DFT results

According to PBE+D3(BJ), B-niobium pentoxide has a shortest Nb nearest-neighbor distance of 1.807 angstrom.
At the DFT (PBEsol) level, orthorhombic HfPtSi (space group Pnma) (+1.5% biaxial strain in (001), no Poisson relaxation) shows a lowest optical phonon frequency at Γ (imaginary shown as negative) of 68.22 1/cm.
At the DFT (PBEsol) level, LaYAl2O6 (space group P4/mmm) shows a G<sub>Hill</sub> of 142.0 GPa, an E<sub>Hill</sub> of 348.3 GPa, an elastic tensor component C<sub>11</sub> of 377.4 GPa, an elastic tensor component C<sub>12</sub> of 133.8 GPa and an elastic tensor component C<sub>13</sub> of 126.2 GPa.
According to DFT (PBEsol), tetragonal cadmium aluminate (space group I-4) (at a pressure of 4 GPa) (remark: doubtful) has a hole effective mass (harmonic mean over directions) of 8.505 m₀.
According to PET-OMat-S+D3(BJ) (machine-learned potential), orthorhombic Ga<sub>3</sub>AlP<sub>2</sub>As<sub>2</sub> (space group Amm2) (ε = +2.4% along [010], all other strain components zero) has a strain energy of 5.428 meV atom⁻¹ and a uniaxial stress (tension positive) of 3.239 GPa.
At the HSE06@PBE level, orthorhombic GaAlO<sub>3</sub> (space group Pnma) shows a theoretical energy band gap of 4.46 eV. Experimentally, GaAlO3 (alloy, R-3c) has a band gap of 6.45 eV (film, XPS energy-loss onset).
At the MACE-MPA-0 (machine-learned potential) level, La2ZnSnO6 (space group P4/mmm) shows a volume per atom of 13.2 Å³/atom.
According to DFT (PBE), WN (space group P63mc) has a density of states within about 0.2 eV of the Fermi energy of 0.695 states/eV per atom and a mean carrier speed at the Fermi energy of 3.916 10⁵ m/s.
At the Stillinger-Weber (force field) level, monoclinic Cd<sub>3</sub>HgZnSe<sub>5</sub> (space group Cc) shows a volume per atom of 26.7 Å³/atom.
At the mBJ level, Hf3ZrO8 (space group P-4m2) (+0.8% biaxial strain in the (100) plane) shows a theoretical smallest valence-to-conduction band gap at the same k-point of 5.460 eV.
At the RPBE level, epsilon-iron monosilicide shows a theoretical energy band gap of 0.17 eV. Measurements on FeSi (P213) find a band gap of 0.04 eV (approximate, correlated semiconductor, low-temperature gap).
According to MS2, trigonal Mg<sub>5</sub>HgSe<sub>2</sub>Te<sub>4</sub> (space group P3m1) (remark: doubtful: it includes the strain energy of another functional's geometry) has a heat of formation of -0.93 eV atom⁻¹.
According to TPSS, rhombohedral TaNbP<sub>2</sub> (space group R-3m) has a theoretical energy band gap of 0.00 eV.
According to DFT (PBE), rhombohedral Li<sub>2</sub>TaNbS<sub>6</sub> (space group R3) has a heat of formation of -1.02 eV atom⁻¹.
At the PET-OMat-S (machine-learned potential) level, trigonal AuCu<sub>5</sub>Sn<sub>6</sub> (space group P-3m1) (+3% biaxial strain in (10-10), no Poisson relaxation) shows a strain energy of 15.82 meV atom⁻¹ and a mean in-plane normal stress in the tension-positive convention of 4.040 GPa.
According to MACE-MPA-0+D3(BJ) (machine-learned potential), orthorhombic Y<sub>2</sub>OSe<sub>2</sub> (space group Pnma) has a bulk modulus of 67 GPa.